Relaxed structures from a DFT study of Au on Pb's site in PbTiO3 (P4mm)

They can include metastable forms and reference structures, such as a clean host or a free molecule. Learned potentials proposed many of the starting structures, and made any amorphous part.

A periodic cell (AuO36Pb11Ti12, net moment 1 μB), relaxed in HSE06:
60
Lattice="7.6846 -3.8423 4.4826 3.8423 7.6846 -4.4826 -3.8423 7.6846 4.4826" pbc="T T T"
Au 3.84 7.684 -3.215
O 3.838 5.612 -2.789
Ti 5.849 5.693 -2.402
O 1.872 5.737 -0.67
O 5.819 5.738 -0.688
O 1.876 9.644 -0.671
O 1.966 1.959 -0.587
Pb 3.879 3.876 0.04
Pb -0.037 3.842 0.07
Pb 7.718 3.843 0.059
Pb -0.032 7.689 0.115
Pb 7.658 7.735 0.086
Pb -0.025 11.531 0.084
Pb 3.886 11.498 0.088
Pb 3.859 7.711 0.167
O 7.659 1.879 1.64
O 3.869 1.964 1.604
O 1.96 3.874 1.608
O 5.784 3.854 1.627
O 3.847 5.782 1.612
O 7.66 5.806 1.642
O 1.92 7.686 1.63
O 5.755 7.7 1.645
O 3.849 9.591 1.649
O 1.953 11.499 1.647
O 2.075 0.001 1.674
O 5.735 -0.013 1.666
O -0.005 2.075 1.684
O 9.453 3.845 1.687
O -0.009 5.756 1.664
O -0.007 9.609 1.674
Ti 9.527 1.845 2.102
Ti 5.759 1.926 2.093
Ti 1.999 2.004 2.054
Ti 1.908 5.765 2.086
Ti 5.753 5.759 2.102
Ti 9.524 5.846 2.099
Ti 1.914 9.598 2.112
Ti 5.778 9.618 2.187
O 5.749 1.943 3.813
O 1.984 1.979 3.769
O 1.94 5.751 3.805
O 5.748 5.755 3.82
O 1.932 9.593 3.829
O 5.715 -1.874 3.891
O -1.876 5.721 3.895
O 5.719 9.551 3.894
Pb 0.004 7.662 4.549
Pb 3.84 3.842 4.641
Pb 3.811 7.631 4.583
O 5.722 0.037 6.142
O 0.03 5.716 6.124
O 3.836 1.925 6.181
O 1.91 3.833 6.176
O 5.772 3.843 6.18
O 3.834 5.755 6.187
O 5.719 7.651 6.154
Ti 5.75 1.942 6.67
Ti 5.754 5.742 6.672
Ti 1.941 5.753 6.665

A periodic cell (AuO36Pb11Ti12, charge +3), relaxed in HSE06 with forces of up to 0.21 eV/Å left:
60
Lattice="7.6846 -3.8423 4.4826 3.8423 7.6846 -4.4826 -3.8423 7.6846 4.4826" pbc="T T T"
Au 3.855 7.844 -3.371
O 3.776 5.851 -3.075
Ti 5.815 5.663 -2.428
O 1.978 5.779 -0.822
O 1.909 9.538 -0.778
O 5.656 5.687 -0.707
O 2.021 1.9 -0.567
Pb 7.386 3.765 -0.081
Pb 0.024 11.435 -0.004
Pb 3.813 3.912 0.084
Pb 0.071 3.976 0.07
Pb 0.02 7.649 0.103
Pb 7.556 7.797 0.103
Pb 3.848 11.43 0.125
Pb 3.818 7.653 0.179
O 9.728 4.531 0.432
O 7.739 2.037 1.623
O 0.074 2.063 1.59
O 5.717 3.828 1.637
O 7.663 5.74 1.647
O 1.968 3.896 1.734
O 0.036 5.743 1.746
O 3.816 5.784 1.729
O 1.921 7.656 1.742
O 5.761 7.677 1.674
O 0.005 9.56 1.664
O 3.812 9.603 1.714
O 1.859 11.492 1.666
O 1.837 0.008 1.788
O 5.838 -0.047 1.801
O 3.858 1.854 1.751
Ti 9.568 1.67 1.95
Ti 9.481 5.988 2.006
Ti 5.79 1.896 2.137
Ti 5.731 5.728 2.143
Ti 2.043 2.059 2.168
Ti -1.888 9.503 2.214
Ti 1.882 9.547 2.162
Ti 5.75 9.572 2.24
Ti -1.918 5.812 2.265
Ti 1.905 5.777 2.275
O 5.821 1.956 3.848
O 1.969 1.981 3.89
O 5.77 5.73 3.859
O 5.663 9.462 3.941
O 1.895 9.571 3.898
O 5.913 -2.012 4.048
O -1.828 5.747 3.972
O 1.926 5.77 4.027
Pb 3.802 7.583 4.533
Pb 3.91 3.771 4.645
Pb -0.019 7.675 4.609
O 5.752 0.083 6.185
O 3.83 1.916 6.244
O 5.799 3.805 6.207
O 3.842 5.702 6.207
O 5.771 7.583 6.179
O 1.88 3.853 6.265
O -0.003 5.782 6.259
Ti 1.994 5.681 6.548

A periodic cell (AuO36Pb11Ti12, charge +2, net moment 1 μB), relaxed in HSE06 with forces of up to 0.18 eV/Å left:
60
Lattice="7.6846 -3.8423 4.4826 3.8423 7.6846 -4.4826 -3.8423 7.6846 4.4826" pbc="T T T"
O 3.868 5.642 -2.468
Ti 5.747 5.64 -2.232
O 1.979 9.57 -0.732
O 2.042 1.987 -0.605
O 1.796 5.771 -0.557
O 5.839 5.657 -0.506
Pb 7.661 3.792 0.073
Pb 3.874 3.886 0.058
Pb -0.049 7.74 0.105
Pb 7.658 7.728 0.055
Pb 3.795 7.758 0.083
Pb -0.031 11.491 0.138
Pb 3.858 11.56 0.133
O 0.757 0.769 1.511
O 9.671 3.865 1.575
O 5.757 7.715 1.642
O 5.768 0.028 1.693
O 7.722 1.948 1.668
O 1.761 3.825 1.726
O 5.782 3.857 1.687
O 3.783 5.732 1.673
O -0.054 5.827 1.712
O 7.633 5.777 1.731
O 1.917 7.717 1.665
O 0.01 9.636 1.668
O 3.855 9.629 1.663
O 1.961 11.511 1.7
O 1.954 0.032 1.841
O 3.898 1.964 1.76
Ti 9.398 5.787 2.04
Ti 5.798 9.647 2.014
Ti 5.837 1.96 2.147
Ti 1.864 5.819 2.116
Ti 5.662 5.792 2.106
Ti 9.631 1.916 2.207
Ti 2.117 2.066 2.176
Ti 1.921 9.595 2.161
O 1.885 5.847 3.837
O 5.712 5.833 3.831
O -2.213 6.008 3.846
O 5.993 9.732 3.77
O 5.741 -1.864 3.942
O 5.883 1.908 3.876
O 1.903 2.007 3.905
O 1.901 9.613 3.884
Pb 7.617 0.161 4.509
Pb 3.842 3.971 4.595
Pb 0.041 7.657 4.573
Pb 3.828 7.669 4.634
Au 7.403 11.127 4.552
O 3.853 1.926 6.016
O 1.892 3.903 6.121
O 5.739 3.893 6.126
O 5.851 -0.039 6.175
O -0.043 5.849 6.202
O 3.819 5.811 6.197
O 5.753 7.724 6.163
Ti 5.698 2.023 6.609
Ti 1.915 5.8 6.7
Ti 5.761 5.796 6.677

A periodic cell (AuO36Pb11Ti12, charge +1), relaxed in DD-RSH-CAM with forces of up to 0.12 eV/Å left:
60
Lattice="7.6846 -3.8423 4.4826 3.8423 7.6846 -4.4826 -3.8423 7.6846 4.4826" pbc="T T T"
Au 3.838 7.685 -3.023
O 3.84 5.736 -2.847
Ti 5.884 5.661 -2.42
O 1.866 5.718 -0.702
O 5.828 5.725 -0.716
O 1.872 9.666 -0.697
O 2 1.978 -0.587
Pb 7.706 3.847 0.043
Pb 3.881 3.895 0.035
Pb -0.033 7.683 0.135
Pb 7.638 7.753 0.093
Pb -0.018 11.509 0.066
Pb 3.912 11.48 0.095
Pb 3.86 7.711 0.223
O 1.95 -0.002 1.62
O 3.862 1.927 1.616
O 7.669 1.913 1.64
O -0.005 1.952 1.624
O 5.766 3.849 1.621
O 1.925 3.87 1.62
O 9.575 3.852 1.635
O 3.84 5.771 1.629
O 5.76 -0.006 1.65
O -0.006 5.762 1.663
O 7.663 5.77 1.652
O 1.923 7.686 1.654
O 5.757 7.692 1.665
O -0.002 9.602 1.67
O 3.847 9.601 1.669
O 1.923 11.504 1.659
Ti 2.031 2.039 2.038
Ti 9.499 1.809 2.081
Ti 5.76 1.927 2.086
Ti 5.742 5.746 2.111
Ti 1.901 5.77 2.098
Ti 9.493 5.878 2.086
Ti 1.909 9.592 2.123
Ti 5.782 9.618 2.212
O 1.983 1.982 3.743
O 5.761 1.928 3.795
O 5.753 5.744 3.816
O 1.928 5.759 3.805
O 1.919 9.595 3.829
O 5.698 -1.84 3.884
O -1.844 5.696 3.898
O 5.709 9.541 3.904
Pb 7.636 0.024 4.531
Pb 0.027 7.66 4.527
Pb 3.807 7.614 4.575
Pb 3.848 3.84 4.691
O 5.756 0.029 6.142
O 0.03 5.755 6.134
O 3.842 1.913 6.21
O 1.911 3.839 6.206
O 5.777 3.838 6.209
O 3.848 5.769 6.208
O 5.76 7.657 6.156
Ti 5.76 1.941 6.687
Ti 5.768 5.737 6.686
Ti 1.953 5.766 6.673

A periodic cell (AuO36Pb11Ti12, charge -1), relaxed in DD-RSH-CAM with forces of up to 0.15 eV/Å left:
60
Lattice="7.6846 -3.8423 4.4826 3.8423 7.6846 -4.4826 -3.8423 7.6846 4.4826" pbc="T T T"
Au 3.825 7.678 -4.428
O 3.835 5.699 -2.701
Ti 5.738 5.792 -2.326
O 1.902 1.901 -0.632
O 1.894 5.746 -0.61
O 5.789 5.752 -0.616
O 1.904 9.63 -0.615
Pb 3.842 3.842 0.135
Pb 0.003 7.692 0.129
Pb 3.851 7.705 0.146
Pb 7.698 7.682 0.141
Pb 3.826 11.533 0.145
Pb -0.008 3.804 0.166
Pb 7.737 3.845 0.164
Pb -0.007 11.569 0.176
O 3.85 1.936 1.645
O 3.853 5.77 1.649
O 5.756 -0.014 1.675
O 7.68 1.894 1.654
O 1.935 3.847 1.65
O 5.777 3.847 1.661
O -0.006 5.765 1.677
O 7.688 5.786 1.653
O 1.921 7.69 1.657
O 5.769 7.7 1.662
O -0.008 9.606 1.689
O 3.849 9.607 1.673
O 1.93 11.524 1.673
O 1.989 -0.004 1.768
O -0.005 1.978 1.762
O 9.524 3.843 1.791
Ti 1.897 1.896 2.13
Ti 5.766 1.921 2.11
Ti 1.919 5.759 2.107
Ti 5.779 5.766 2.111
Ti 1.919 9.613 2.131
Ti 5.782 9.623 2.132
Ti 9.627 1.948 2.163
Ti 9.632 5.74 2.156
O 5.784 -1.947 3.843
O 1.95 1.948 3.838
O 5.765 1.931 3.815
O -1.935 5.784 3.847
O 1.934 5.754 3.81
O 5.776 5.762 3.815
O 1.926 9.602 3.835
O 5.796 9.628 3.839
Pb 3.835 3.838 4.584
Pb 3.849 7.688 4.638
Pb -0.044 7.671 4.654
O 3.845 1.93 6.135
O 1.925 3.84 6.132
O 5.763 3.845 6.137
O 3.836 5.755 6.134
O 5.746 0.014 6.156
O 0.006 5.735 6.154
O 5.74 7.674 6.16
Ti 5.754 1.931 6.623
Ti 1.925 5.75 6.618
Ti 5.751 5.755 6.628

A periodic cell (AuO36Pb11Ti12, net moment 1 μB), relaxed in DD-RSH-CAM with forces of up to 0.18 eV/Å left:
60
Lattice="7.6846 -3.8423 4.4826 3.8423 7.6846 -4.4826 -3.8423 7.6846 4.4826" pbc="T T T"
Au 3.838 7.686 -3.216
O 3.837 5.606 -2.786
Ti 5.848 5.693 -2.401
O 1.871 5.733 -0.682
O 5.821 5.736 -0.7
O 1.874 9.648 -0.685
O 1.968 1.958 -0.6
Pb -0.035 3.846 0.085
Pb 7.715 3.845 0.074
Pb 3.88 3.874 0.059
Pb -0.035 7.688 0.126
Pb 7.66 7.738 0.1
Pb -0.024 11.528 0.099
Pb 3.887 11.499 0.105
Pb 3.858 7.712 0.181
O 7.66 1.879 1.639
O 3.869 1.961 1.604
O 1.96 3.874 1.609
O 5.78 3.853 1.625
O 3.846 5.783 1.612
O 7.659 5.808 1.64
O 1.919 7.687 1.631
O 5.756 7.698 1.646
O 3.848 9.592 1.65
O 1.954 11.499 1.647
O 2.08 -0.001 1.68
O 5.742 -0.013 1.665
O -0.005 2.081 1.687
O 9.448 3.845 1.694
O -0.008 5.763 1.665
O -0.007 9.603 1.675
Ti 9.525 1.845 2.101
Ti 5.759 1.926 2.093
Ti 2 2.004 2.057
Ti 1.911 5.765 2.087
Ti 5.752 5.758 2.101
Ti 9.524 5.846 2.097
Ti 1.915 9.598 2.11
Ti 5.776 9.616 2.184
O 5.751 1.939 3.799
O 1.983 1.979 3.758
O 1.939 5.752 3.792
O 5.748 5.758 3.806
O 1.933 9.594 3.815
O 5.715 -1.874 3.878
O -1.875 5.722 3.879
O 5.719 9.55 3.879
Pb 3.841 3.84 4.649
Pb 3.808 7.628 4.596
Pb 0.006 7.662 4.568
O 5.722 0.037 6.141
O 0.031 5.716 6.125
O 3.835 1.927 6.179
O 1.913 3.833 6.174
O 5.77 3.843 6.181
O 3.835 5.751 6.185
O 5.719 7.652 6.152
Ti 5.75 1.941 6.666
Ti 5.754 5.744 6.67
Ti 1.94 5.754 6.664

A periodic cell (AuO36Pb11Ti12, charge +3), relaxed in DD-RSH-CAM with forces of up to 0.27 eV/Å left:
60
Lattice="7.6846 -3.8423 4.4826 3.8423 7.6846 -4.4826 -3.8423 7.6846 4.4826" pbc="T T T"
Au 3.865 7.858 -3.366
O 3.761 5.865 -3.058
Ti 5.813 5.662 -2.437
O 1.963 5.743 -0.843
O 1.903 9.554 -0.804
O 5.665 5.668 -0.731
O 2.031 1.902 -0.58
Pb 7.389 3.751 -0.058
Pb 0.027 11.428 0.013
Pb 3.821 3.915 0.089
Pb 0.073 3.989 0.09
Pb 0.015 7.653 0.118
Pb 7.533 7.823 0.12
Pb 3.857 11.435 0.135
Pb 3.82 7.66 0.185
O 9.736 4.548 0.472
O 7.732 1.994 1.615
O 0.085 2.054 1.597
O 5.731 3.831 1.637
O 7.657 5.776 1.65
O 3.859 1.864 1.738
O 1.971 3.901 1.733
O 0.041 5.754 1.742
O 3.823 5.786 1.715
O 1.937 7.661 1.736
O 5.745 7.69 1.677
O 0.01 9.55 1.668
O 3.815 9.608 1.709
O 1.865 11.488 1.659
O 5.821 -0.065 1.8
O 1.831 0.003 1.772
Ti 9.561 1.636 1.945
Ti 9.472 6.012 1.997
Ti 5.785 1.891 2.128
Ti 5.737 5.733 2.14
Ti 2.041 2.061 2.152
Ti -1.889 9.498 2.215
Ti 1.886 9.55 2.163
Ti -1.916 5.811 2.266
Ti 1.912 5.782 2.265
Ti 5.745 9.577 2.252
O 5.817 1.958 3.828
O 5.772 5.727 3.844
O 1.98 1.99 3.863
O 5.661 9.461 3.944
O 1.906 9.585 3.886
O -1.83 5.744 3.965
O 1.932 5.772 4
O 5.918 -2.029 4.072
Pb 3.786 7.563 4.546
Pb -0.009 7.668 4.618
Pb 3.903 3.779 4.672
O 5.755 0.101 6.176
O 5.794 3.802 6.206
O 3.827 5.699 6.225
O 5.769 7.559 6.164
O 3.825 1.92 6.251
O 1.883 3.854 6.272
O 0.002 5.768 6.256
Ti 1.992 5.672 6.588

A periodic cell (AuO36Pb11Ti12, charge +2, net moment 1 μB), relaxed in DD-RSH-CAM with forces of up to 0.12 eV/Å left:
60
Lattice="7.6846 -3.8423 4.4826 3.8423 7.6846 -4.4826 -3.8423 7.6846 4.4826" pbc="T T T"
O 3.864 5.645 -2.507
Ti 5.738 5.638 -2.238
O 1.951 9.571 -0.742
O 2.045 1.983 -0.629
O 1.807 5.764 -0.578
O 5.817 5.654 -0.525
Pb 7.648 3.799 0.088
Pb 3.873 3.882 0.073
Pb -0.043 7.745 0.123
Pb 7.648 7.73 0.075
Pb 3.796 7.764 0.108
Pb -0.034 11.498 0.156
Pb 3.859 11.558 0.152
O 0.792 0.783 1.514
O 9.669 3.872 1.586
O 5.772 0.023 1.691
O 7.719 1.951 1.67
O 1.79 3.823 1.734
O 5.774 3.854 1.689
O 3.783 5.745 1.673
O -0.051 5.811 1.695
O 7.613 5.771 1.719
O 1.916 7.712 1.666
O 5.756 7.723 1.651
O 0.013 9.639 1.664
O 3.856 9.632 1.663
O 1.957 11.511 1.709
O 1.956 0.033 1.846
O 3.907 1.955 1.761
Ti 9.372 5.785 2.047
Ti 5.803 9.652 2.02
Ti 5.834 1.956 2.143
Ti 1.867 5.814 2.115
Ti 5.662 5.794 2.11
Ti 9.629 1.912 2.196
Ti 2.133 2.064 2.192
Ti 1.919 9.594 2.152
O 1.878 5.847 3.824
O 5.708 5.825 3.82
O -2.19 6 3.835
O 5.995 9.758 3.762
O 5.738 -1.87 3.92
O 5.888 1.895 3.863
O 1.92 2.004 3.91
O 1.904 9.61 3.865
Pb 7.618 0.177 4.527
Pb 3.844 3.98 4.613
Pb 0.048 7.655 4.584
Au 7.398 11.151 4.565
Pb 3.827 7.66 4.653
O 3.855 1.932 6.024
O 1.891 3.901 6.115
O 5.744 3.886 6.129
O 5.833 -0.047 6.165
O -0.046 5.837 6.199
O 3.82 5.805 6.199
O 5.75 7.723 6.163
Ti 5.7 2.021 6.613
Ti 1.912 5.8 6.692
Ti 5.767 5.795 6.665
